Calculated properties

1. Ag2PtY3 (P-3m1, trigonal), (11-20) surface: r2SCAN meta-GGA surface energy σ 1.07 J/m2
2. Mg4NaP3 (P4/mmm, tetragonal): r²SCAN+rVV10 formation energy from the elements -0.67 eV per atom
3. MgCu2SiSeS3 (Pmn2_1, orthorhombic): HSE06 hybrid DFT calculated minimum vertical gap between the valence and conduction bands 2.77 eV
4. Al5Ag5La2 (Pmmm, orthorhombic): RPBE E_ads(O) from RPBE -2.40 eV
5. Ag2Te4O11 (P-1): HSE06 hybrid DFT V/N 13.3 A^3/atom
6. TiHf7O16 (P-1, triclinic): r2SCAN meta-GGA O vacancy formation energy E_vac at the surface 4.50 eV
7. o-Zr3N4: r²SCAN+D4 shear modulus G 99 GPa, Young's modulus 257 GPa [expt.: Zr3N4 (Pnma): Young's modulus = 171.5 GPa (film, mean of five paired hardness and modulus readings)]
8. Hf5Ga2N3 (R-3m, rhombohedral), (0001) surface, sites: 1: RPA, on RPBE's structures CO adsorption energy (RPA) -2.26 eV
9. BeCdSi2N4 (I-4, tetragonal): r2SCAN meta-GGA net spin moment 0.00 μB per atom
10. ZrSr7Si6O21 (R-3, rhombohedral): an estimate of Ce³⁺'s light (PBEsol ΔSCF and a learned potential's force constants, scaled to measurement) est. Ce(III) 5d-to-4f transition energy in emission 3.45 eV
11. InBi3O6 (R-3, rhombohedral), (21-34) surface: band alignment in G0W0 (on r²SCAN's bands) IP (G0W0, most stable surface) 5.94 eV, EA (G0W0) 2.36 eV
12. Mn5Si3O12 (C2/c, monoclinic): r2SCAN meta-GGA (remark: the magnetic order is undecided) net spin moment 1.15 μB per atom
13. Zr4SiC3 (P6_3/mmc, hexagonal): DFT-LDA V/N 14.1 A^3/atom
14. AlMg11Ca (C2/m, monoclinic), (021) surface: r2SCAN meta-GGA surface energy σ 0.71 J/m2
15. AlB2 (P6/mmm), (0001) surface: r2SCAN meta-GGA (remark: on (0001), O nearest to Al, H to B) r2SCAN E_act for H2O_ads dissociation 0.71 eV, r2SCAN transition-state energy for H2O dissociation -0.07 eV
16. zircon-type TaBO4, (100) surface, against: InP: band alignment (HSE06, as a correction to r²SCAN) HSE06 conduction band offset relative to InP 0.46 eV, HSE06 valence band offset (hole barrier) from InP 3.44 eV, HSE06 limiting barrier height for carriers from InP 0.46 eV
17. CrTe5 (P-1, triclinic): r²SCAN+rVV10 interlayer slip barrier per unit area 3.56 meV/Å², interlayer sliding barrier (at the harder gap if there are two) 3.56 meV/Å²
18. AlGaZnO4 (Imma, orthorhombic): r2SCAN meta-GGA formation energy from the elements -2.44 eV per atom
19. In5Pt3Y2 (Cmc2_1, orthorhombic), (111) surface: r2SCAN meta-GGA surface energy σ 1.16 J/m2
20. Al3IrZr2 (P6_3/mmc, hexagonal), (11-20) surface: r2SCAN meta-GGA surface energy σ 1.94 J/m2
21. V3Ca2O8 (C2/m, monoclinic): r²SCAN+rVV10 formation energy from the elements -2.97 eV per atom
22. Fe7Ge3 (R-3m): r²SCAN+rVV10 V/N 12.1 A^3/atom
23. 8H-SiC: a search for surface states (r²SCAN) semilocal-DFT surface bandgap 0.94 eV
24. rhombohedral AlBiO3 (R3c, rhombohedral): r2SCAN meta-GGA ρ 8.49 g cm⁻³, E_compound − E_competing phases 52 meV/atom, crystal binding energy relative to isolated atoms 5.13 eV per atom [expt.: density = 8.201 g/cm³ (perovskite, from unit-cell volume)]